formula & space group & case & functional & remark & result & lab value \\
\hline
NaSi5 & P-421m & - & PET-OMat-S (machine-learned potential) & - & ΔE$_{f}$ 0.16 eV atom⁻¹ & - \\
KLaC$_{2}$O$_{6}$ & Cm, no. 8 & (001)-plane biaxial strain: +3% & PBEsol & - & cell volume per atom 13.8 Å3/atom & - \\
barium monoferrite (BaFe$_{2}$S$_{4}$) & I4/m, no. 87 & (001)-plane biaxial strain: +1.6% & r2SCAN & doubtful & hole effective mass (harmonic mean over directions) 2.374 mₑ & - \\
ordered Sn$_{0.5}$Ge$_{0.5}$Se$_{0.5}$Te$_{0.5}$ & R3m, no. 160 & - & MACE-MPA-0 (machine-learned potential) & - & polycrystalline shear modulus in the Voigt-Reuss-Hill approximation 13.57 GPa; Hill-averaged Young's modulus 35.12 GPa; elastic stiffness constant C$_{11}$ 64.09 GPa; elastic stiffness constant C$_{12}$ 20.17 GPa; elastic stiffness constant C$_{13}$ 22.02 GPa; elastic stiffness constant C$_{33}$ 26.05 GPa & - \\
As$_{2}$Se$_{3}$ (arsenic triselenide) & - & free-standing 2D crystal, uniaxial ΔL/L$_{0}$ = +2.4% along the in-plane direction orthogonal to a shortest lattice vector & MACE-MPA-0+D3(BJ) (machine-learned potential) & - & strain energy per atom 1.086 meV/atom; σ$_{2D}$ (uniaxial, tensile positive) 0.408 N/m & - \\
tetragonal zirconia & - & +3.6% axial strain along [110] at fixed cross-section & MACE-MPA-0 (machine-learned potential) & - & strain energy per atom 19.07 meV/atom; uniaxial stress (+ tensile, − compressive) 14.10 GPa & - \\
ordered Ge$_{0.5}$SiSn$_{0.5}$C & P3m1, no. 156 & (0001)-plane biaxial strain: +2.25% & PBEsol & doubtful & DOS within ~0.4 eV of E$_{F}$ 0.099 states/eV per atom & - \\
ordered ZrS$_{0.5}$SeTe$_{0.5}$ & - & free-standing 2D crystal, under an in-plane biaxial strain of +2% & PBEsol & doubtful & DOS within ~0.2 eV of E$_{F}$ 0.086 states/eV per atom & - \\
ScCu$_{2}$GaO$_{4}$ & P$\bar{3}$m1, no. 164 & - & LDA & - & ε$_{s}$ 11.5 & - \\
ScAlO$_{3}$ (scandium aluminate) & C2/m, no. 12 & (001)-plane biaxial strain: +0.8% & r2SCAN & - & theoretical lowest direct band-gap energy E$_{dir}$ 5.034 eV & - \\
ordered PbS$_{0.5}$Se$_{0.5}$ & P4/nmm, no. 129 & (001)-plane biaxial strain: +0.75% & PET-MAD-S 1.6 (machine-learned potential) & - & cell volume per atom 28.5 Å3/atom & - \\
h-boron nitride & - & under biaxial strain of +2% in the (0001) plane, other dimensions fixed & HSE06@PBE & - & theoretical lowest direct band-gap energy E$_{dir}$ 4.658 eV & BN (hexagonal (layered), P63/mmc): smallest direct gap = 6.42 eV (film, 300 K, photocurrent excitation spectroscopy) \\
HT-clinoenstatite magnesium metasilicate & - & - & PBEsol0 & - & theoretical lowest direct band-gap energy E$_{dir}$ 7.067 eV & MgSiO3 (enstatite, Pbca): band gap = 8.8 eV (300 K, normal-incidence specular reflectance) \\
K$_{2}$ZrMoO$_{6}$ & P4/mmm, no. 123 & - & PET-OMat-S (machine-learned potential) & - & elastic stiffness constant C$_{44}$ 72.89 GPa; Poisson's ratio (Voigt–Reuss–Hill average) 0.229; polycrystalline P-wave velocity 7.724 km s⁻¹; polycrystalline transverse sound velocity 4.580 km s⁻¹; θ$_{D}$^el 632.3 K & - \\
CsAlO$_{2}$ (cesium aluminate) & Fd$\bar{3}$m, no. 227 & - & PBE & - & average electron effective mass 0.35 mₑ & - \\
ordered Ge$_{0.25}$Si$_{0.75}$ & P$\bar{6}$m2, no. 187 & (11$\bar{2}$0)-plane biaxial strain: +1.5% & GFN1-xTB (tight binding) & - & min. optical phonon freq. at Γ (imag. as negative) 62.29 1/cm & - \\
ordered Hf$_{0.5}$Zr$_{0.5}$O$_{2}$ & C2/m, no. 12 & (010)-plane biaxial strain: -0.5% & PBE & - & maximum distance from Hf to its first-shell neighbors 2.208 angstrom; strain perpendicular to the (010) plane 0.460 % & - \\
TlCl (thallium chloride) & F$\bar{4}$3m, no. 216 & - & PBE & without LO-TO splitting & ω$_{max}$(Γ) 97 1/cm & TlCl (Pm-3m): zone-centre TO phonon = 63 cm⁻¹ (infrared reflectivity oscillator fit) \\
LaAg & Pm-3m & - & r2SCAN & - & DOS within ~0.2 eV of E$_{F}$ 0.844 states/eV per atom; Fermi velocity averaged over the Fermi surface 5.329 10⁵ m/s; polycrystalline shear modulus in the Voigt-Reuss-Hill approximation 16.89 GPa; Hill-averaged Young's modulus 45.98 GPa; elastic stiffness constant C$_{11}$ 69.80 GPa; elastic stiffness constant C$_{12}$ 47.73 GPa & C11 = 60.3 GPa (270 K, elastic constant measurement), C12 = 43.2 GPa (270 K, elastic constant measurement) \\
zinc-blende ZnS & F-43m & +3% shear strain between [110] and [001] & WC & without LO-TO splitting & ω$_{max}$(Γ) 292 1/cm & unstrained ZnS (F-43m): highest zone-centre phonon = 278 cm⁻¹ (at 16 K, by Raman scattering) \\
beta-tin nitride & - & - & PBE & without LO-TO splitting & ω$_{max}$(Γ) 714 1/cm & - \\
ZrSSe & - & free-standing 2D crystal & LDA & - & electron affinity χ 5.39 eV & - \\
ordered Rb$_{0.5}$Na$_{0.5}$HO & Pm, no. 6 & -3% axial strain in the [001] direction & PBEsol & - & cell volume per atom 15.3 Å3/atom & - \\
SbPbPCl & - & free-standing 2D crystal & r2SCAN & - & theoretical VBM–CBM gap 0.00 eV & - \\
low cristobalite (silica) & - & -0.5% axial strain in the [001] direction & PBE & without LO-TO splitting & ω$_{max}$(Γ) 1171 1/cm & unstrained SiO2 (P41212): highest zone-centre phonon = 1196 cm⁻¹ (powder, infrared spectroscopy) \\
Mg$_{2}$ZrSiO$_{6}$ & R3, no. 146 & - & RPBE & doubtful: it includes the strain energy of another functional's geometry & ΔE$_{f}$ -2.64 eV atom⁻¹ & - \\
ordered Ta$_{0.5}$Nb$_{0.5}$C & Pmm2, no. 25 & lattice fixed to that of TaNbN$_{2}$ & r²SCAN+rVV10 & - & DOS within ~0.2 eV of E$_{F}$ 0.709 states/eV per atom; Fermi velocity averaged over the Fermi surface 4.005 10⁵ m/s & - \\
tetragonal zirconium oxysulfide & - & (001)-plane biaxial strain: -1% & GW (G0W0@PBE) & - & theoretical VBM–CBM gap 1.71 eV & - \\
CaZrC$_{4}$ & P$\bar{1}$, no. 2 & - & PBEsol & - & density of states at the Fermi level 0.243 states/eV per atom & - \\
ordered In$_{0.5}$Ga$_{0.5}$S & R3m, no. 160 & - & r²SCAN+D3(BJ) & - & cell volume per atom 23.7 Å3/atom & - \\
Au2AgSn & P-6m2 & - & PBE & doubtful: it includes the strain energy of another functional's geometry & ΔE$_{f}$ 0.00 eV atom⁻¹ & - \\
In$_{5}$S$_{5}$Cl & P2$_{1}$/m, no. 11 & (001)-plane biaxial strain: +1.5% & LDA & - & theoretical lowest direct band-gap energy E$_{dir}$ 1.166 eV & - \\